Calculated properties

## SbAs [P213]
r2SCAN results
volume per atom: 29.4 A^3/atom
measured: SbAs (R-3m): volume = 25.35 Å³/atom (diffraction)

## MgMnNiAl [F-43m]
r2SCAN results
volume per atom: 14.0 A^3/atom

## weberite-type Ba2U2O7
r2SCAN+U results
volume per atom: 17.4 A^3/atom

## Na4Pd2O [I4/mmm]
r2SCAN results
volume per atom: 16.1 A^3/atom